DFT results

| Compound | Space group | System | Theory | Remark | Result | experimental value |
|---|---|---|---|---|---|---|
| ordered Sc₀.₂₅Al₀.₇₅N | Amm2, No. 38 | external pressure of 20 GPa | vdW-DF-cx | - | theoretical lowest direct bandgap 3.263 eV | - |
| PdRh₂Ru | P4/mmm, No. 123 | - | DFT-PBEsol | without LO-TO splitting | highest-frequency Γ mode without LO–TO splitting 249 1/cm | - |
| ordered ZnS₀.₂₅Se₀.₂₅Te₀.₅ | P3m1, No. 156 | - | MACE-MPA-0 (machine-learned potential) | - | bulk modulus K 48 GPa | - |
| m-ZrO₂ | - | ε_[010] = -1.2%, uniaxial | GW (G₀W₀@HSE06) | - | theoretical lowest direct bandgap 5.775 eV | unstrained ZrO2 (monoclinic, P21/c): smallest direct gap = 5.3 eV (electron energy loss spectroscopy) |